First-principles data

Calculations on PbSiGe2 (P-4m2, tetragonal) with rSCAN yield a ΔHf of 0.22 eV per atom.
With PBEsol, we obtain for rock-salt ScP a ΔHf of -1.54 eV per atom. Experimentally, ScP (Fm-3m) has a formation enthalpy of -343 kJ/mol (298 K, Knudsen effusion at 1767-2209 K).
Calculations on chalcopyrite AgInS2 with PET-OMAD-S (machine-learned potential) yield a ΔHf of -0.43 eV per atom.
Calculations on TiCoCu2 (P4mm) with LDA (remark: doubtful: it includes the strain energy of another functional's geometry) yield a ΔHf of -0.13 eV per atom.
With PET-OMAD-S (machine-learned potential), we obtain for In2NP (R3m) a ΔHf of 0.06 eV per atom.
With LDA, we obtain for Sb2AlP3 (I-4m2, tetragonal) (remark: doubtful: it includes the strain energy of another functional's geometry) a ΔHf of 0.14 eV per atom.
With r2SCAN, we obtain for HfZrCN (P3m1, trigonal) a ΔHf of -1.37 eV per atom.
With r2SCAN, we obtain for ZrTiHf2N4 (I-4m2) a ΔHf of -1.89 eV per atom.
With SCAN, we obtain for L12 LaSn3 a ΔHf of -0.63 eV per atom. In the lab, it shows a formation enthalpy of -60.25 kcal/mol (AuCu3 type, 298 K, DTA).
Calculations on chalcopyrite-type LiPN2 with PBEsol yield a ΔHf of -0.95 eV per atom.
Calculations on HfZr2NbN4 (I-4m2) with PBE (remark: doubtful: it includes the strain energy of another functional's geometry) yield a ΔHf of -1.55 eV per atom.
With PET-OMat-S (machine-learned potential), we obtain for Ir2CuAl (P3m1, trigonal) a ΔHf of -0.14 eV per atom.